crystal, symmetry, case, method, volume [Å³ per atom], expt.
C1 Si1, "Cmmm, #65", "(001) biaxial strain, ε = -0.8%", rev-vdW-DF2, 14.4, unstrained C1 Si1 (R3m): volume = 10.35 Å³/atom (diffraction)
Be2 Hg1 S4 Zn1, "R3m, #160", -, PBEsol, 17.9, -
3R delafossite YCuO₂, -, -, HSE06, 15.3, -
Ge1 Mg2 O6 Sn1, "C2/m, #12", -, r²SCAN+D3(BJ), 9.9, -
Ga1 Pt2 Sc1, "P6₃/mmc, #194", -, PBEsol, 16.8, -
As1 Bi1 Cs4 P2 Sr4, "I4mm, #107", -, r²SCAN, 42.6, -
rhombohedral Ni₃C, -, uniaxial [112̄0] strain of -1%, HSEsol, 9.2, -
BaMgB2O5, C2, +1% biaxial strain in the (100) plane, HSE12s, 13.3, -